DFT results

| compound | space group | case | method | remark | work function φ [eV] | experimental value |
|---|---|---|---|---|---|---|
| ZnMg$_4$O$_5$ | - | slab cut parallel to the (100) plane, ~13 Å slab cut parallel to {211} of the cubic parent structure, with Cd occupying the outermost Mg sites | PBEsol | - | 5.34 | - |
| CoAl$_3$(111) surface | Pm$\bar{3}$m | 6.5 Å thick | LDA | - | 4.54 | - |
| hcp elemental lithium(0001) surface | P6$_3$/mmc | 5.0 Å thick | PBEsol | - | 3.45 | Li (Im-3m): work function = 2.9 eV |
| AgCu2Sn | - | (100) film, about 9 Å thick (on the ordered crystal's own axes), with In for the outermost Sn | PBE | - | 4.52 | - |
| MnP | - | (100) film, about 8 Å thick, with B for the outermost P | PBEsol | - | 4.99 | - |
| Heusler Ni2MnSn | Fm-3m | (110) surface, 6.3 Å film | r2SCAN+rVV10 | - | 4.65 | - |
| L12 FeNi$_3$(111) surface | - | 8.2 Å thick | PBEsol | - | 5.01 | - |
| GeSe2 | - | In substituting for Ge in a sheet, 1 in 12 | PBEsol | - | 5.64 | - |
| manganese gallium sulfide | - | Bi at the Mn position (Bi$_{\mathrm{Mn}}$) in a sheet, 1 of 4 replaced | LDA | doubtful | 5.61 | - |
| Sb2Te3 | - | Si substituting for Sb in a sheet, 25% Si | LDA | doubtful | 4.94 | - |
| AISe(100) surface | P4/nmm | 5.9 Å thick | WC | - | 4.78 | - |
| sodium iron arsenide(100) surface | P4/nmm | 7.7 Å thick | PBEsol | doubtful | 3.23 | NaFeAs (P4/nmm): work function = 2.45 eV (on the (001) face, by laser photoemission, on a cleaved crystal) |